First-principles data

Compound & Space group & System & experimental value & Method & Remark & Result \\
\hline
SnO$_{2}$ & C2/m, #12 & - & SnO2 (P42/mnm): volume = 11.92 Å³/atom (diffraction) & rigid-ion Morse (force field) & - & volume 12.6 Å3/atom \\
LaFClI & R3m, #160 & +1.5% biaxial strain in the (0001) plane & - & r2SCAN+D3(BJ) & - & lowest q = 0 optical phonon frequency ν$_{opt}$ (minus sign if imaginary) 77.83 cm⁻¹ \\
Al$_{3}$CuAs$_{2}$Se$_{2}$ & P-4m2, #115 & - & - & PBEsol & - & electron effective mass m* 0.12 m_e \\
Au$_{2}$LiNaF$_{8}$ & C2/m, #12 & +3.6% biaxial strain in the (001) plane & - & SevenNet-0 (machine-learned potential) & - & volume 15.8 Å3/atom \\
SbNO & Cc, #9 & - & - & r2SCAN & - & calculated E$_{gap}$ 1.77 eV \\
MnHgSeTe & P3m1, #156 & - & - & LDA & not the ground state & net magnetic moment μ 1.23 μ_B/atom \\
Rb2Sc2F4Br3Cl & I4mm & -1.5% biaxial strain in the (001) plane & - & MACE-MPA-0 (machine-learned potential) & - & strain energy 4.633 meV per atom; average in-plane stress (σ$_{xx}$ + σ$_{yy}$)/2 (tensile > 0) -1.992 GPa \\
Ba4Cu & Pm-3m & on the lattice of Ba4Pt & - & r2SCAN & without LO-TO splitting & ω$_{max}$(Γ) 120 cm⁻¹ \\
ZnSiN2 & R-3m & - & - & PBEsol & - & Debye temperature derived from elastic moduli 752.7 K \\
Sn$_{3}$FeMn$_{2}$ & Cmmm, #65 & - & - & r2SCAN & doubtful & G$_{H}$ 48.53 GPa; Young's modulus E in the Hill approximation 111.0 GPa; Hill-averaged Poisson ratio 0.144; longitudinal sound velocity v$_{l}$ (polycrystalline) 3.969 km s⁻¹; isotropic aggregate V$_{S}$ 2.560 km s⁻¹; Debye temperature derived from elastic moduli 310.8 K \\
VAlO$_{4}$ & F-43m, #216 & +2% biaxial strain in the (001) plane & - & DD-RSH-CAM & - & calculated min. direct gap 8.380 eV \\
CdI2-type ZrTe$_{2}$ & - & - & - & HSE06+D3(BJ) & - & lowest q = 0 optical phonon frequency ν$_{opt}$ (minus sign if imaginary) 109.1 cm⁻¹ \\